almandine (Fe3Al2Si3O12); r2SCAN; lattice constant a: 11.515 angstrom [measured: a = 11.512 Å (100 K, diffraction)]
thallium bismuth ditelluride [R-3m]; revPBE+D3; lattice constant a: 4.483 angstrom; lattice parameter c: 23.278 angstrom [measured: a = 4.509, c = 23.13 Å (F5_1)]
vanadium germanide V5Ge3 [I4/mcm]; LAK; lattice constant a: 9.779 angstrom; lattice parameter c: 4.908 angstrom [measured: a = 9.55, c = 4.83 Å (W5Si3 type)]
lithium metagermanate [Cmc21]; RPBE; lattice constant a: 9.823 angstrom; unit cell dimension b: 5.618 angstrom; lattice parameter c: 5.004 angstrom [measured: a = 9.634, b = 5.481, c = 4.843 Å (diffraction, on the paper's own axes)]
Nd3Ga3Ge2O10S3 [P-62c]; r2SCAN0; lattice constant a: 10.008 angstrom; lattice parameter c: 7.337 angstrom [measured: a = 10.016, c = 7.337 Å (hexagonal, single crystal)]
O3-LiVO2; r2SCAN+rVV10; lattice constant a: 2.881 angstrom; lattice parameter c: 14.511 angstrom [measured: a = 2.83, c = 14.87 Å (298 K)]
perovskite potassium zinc trifluoride [Pm-3m]; PBEsol; lattice constant a: 4.052 angstrom [measured: a = 4.06 Å (E2_1 (perovskite type))]
half-Heusler titanium cobalt antimonide; revPBE+D3; lattice constant a: 5.787 angstrom [measured: a = 5.882 Å (half-Heusler, MgAgAs type, ceramic, 300 K, X-ray powder diffraction with Ge standard)]
Na2SiO3 [Cmc21]; optB88-vdW; lattice constant a: 10.555 angstrom; unit cell dimension b: 6.089 angstrom; lattice parameter c: 4.830 angstrom [measured: a = 10.43, b = 6.02, c = 4.81 Å (diffraction, on the paper's own axes)]
delta-MoN [P63mc]; r2SCAN+rVV10; lattice constant a: 5.722 angstrom; lattice parameter c: 5.633 angstrom [measured: a = 5.725, c = 5.608 Å (hexagonal, superstructure cell with doubled axes)]
strontium tetraborate [Pmn21]; rev-vdW-DF2; lattice constant a: 10.736 angstrom; unit cell dimension b: 4.439 angstrom; lattice parameter c: 4.250 angstrom [measured: a = 10.724, b = 4.447, c = 4.239 Å (diffraction, on the paper's own axes)]
beta-Ti3Au; vdW-DF3-opt2; lattice constant a: 5.063 angstrom [measured: a = 5.096 Å (A15, X-ray diffraction)]
C15 LuRh2 [Fd-3m]; r2SCANh; lattice constant a: 7.398 angstrom [measured: a = 7.422 Å (diffraction)]
Rb2Zn3(SeO3)4 [P21/c]; AM05; lattice constant a: 14.170 angstrom; unit cell dimension b: 7.333 angstrom; lattice parameter c: 15.140 angstrom; β: 95.38 deg
AuCu3-type LuPt3; PBEsol; lattice constant a: 4.024 angstrom [measured: a = 4.027 Å (diffraction)]
orthorhombic CaCl2 [Pnnm]; PBEsol; lattice constant a: 6.175 angstrom; unit cell dimension b: 6.423 angstrom; lattice parameter c: 4.124 angstrom [measured: a = 6.261, b = 6.429, c = 4.167 Å (298 K, X-ray powder diffraction, on the paper's own axes)]
Ni2P [P-62m]; HSE06+D3; lattice constant a: 5.736 angstrom; lattice parameter c: 3.251 angstrom [measured: a = 5.864, c = 3.385 Å (hP9)]
C15 TaCo2; revPBE+D3; lattice constant a: 6.643 angstrom [measured: a = 6.72 Å (β, C15 Cu2Mg type, high-temperature phase)]
rutile iridium(IV) oxide; r2SCAN; lattice constant a: 4.487 angstrom; lattice parameter c: 3.162 angstrom [measured: a = 4.49, c = 3.14 Å (rutile)]
NaClO3 [P213]; RPBE; lattice constant a: 6.926 angstrom [measured: a = 6.58 Å (G0_1 (NaClO3 type), diffraction)]
potassium fluoride [Fm-3m]; PBEsol; lattice constant a: 5.304 angstrom [measured: a = 5.35 Å (single crystal)]
Tl6SeI4 [P4/mnc]; rev-vdW-DF2; lattice constant a: 9.202 angstrom; lattice parameter c: 9.737 angstrom [measured: a = 9.178, c = 9.675 Å (diffraction)]
iseite (Mn2Mo3O8); r2SCAN0; lattice constant a: 5.742 angstrom; lattice parameter c: 10.286 angstrom [measured: a = 5.799, c = 10.268 Å (diffraction)]
AlB2-type lutetium diboride [P6/mmm]; PBE; lattice constant a: 3.237 angstrom; lattice parameter c: 3.706 angstrom [measured: a = 3.246, c = 3.704 Å (hexagonal)]
CsTa3O6(SeO3)2 [P-3m1]; AM05; lattice constant a: 5.549 angstrom; lattice parameter c: 10.923 angstrom [measured: a = 5.515, c = 10.571 Å (293 K, diffraction)]
zinc-blende AlP [F-43m]; SCAN; lattice constant a: 5.469 angstrom [measured: a = 5.463 Å]
nickelous sulfate [Cmcm]; rev-vdW-DF2; lattice constant a: 5.191 angstrom; unit cell dimension b: 7.846 angstrom; lattice parameter c: 6.279 angstrom [measured: a = 5.155, b = 7.842, c = 6.338 Å (diffraction, on the paper's own axes)]
cubic Laves phase HoRh2; optB86b-vdW; lattice constant a: 7.457 angstrom [measured: a = 7.426 Å (C15 Cu2Mg type)]
Bi2Fe4O9 [Pbam]; PBE; lattice constant a: 8.041 angstrom; unit cell dimension b: 8.597 angstrom; lattice parameter c: 6.062 angstrom [measured: a = 7.94, b = 8.44, c = 6.01 Å (diffraction, on the paper's own axes)]
strontium niobium oxide Sr5Nb4O15 [P-3c1]; revPBE+D3; lattice constant a: 5.678 angstrom; lattice parameter c: 22.944 angstrom [measured: a = 5.666, c = 22.968 Å (293 K, diffraction)]
α-nickel sulphide; r2SCAN+D4; lattice constant a: 3.451 angstrom; lattice parameter c: 5.379 angstrom [measured: a = 3.439, c = 5.348 Å (NiAs type)]
La5Si3 [I4/mcm]; B3LYP; lattice constant a: 8.118 angstrom; lattice parameter c: 14.291 angstrom [measured: a = 7.95 Å]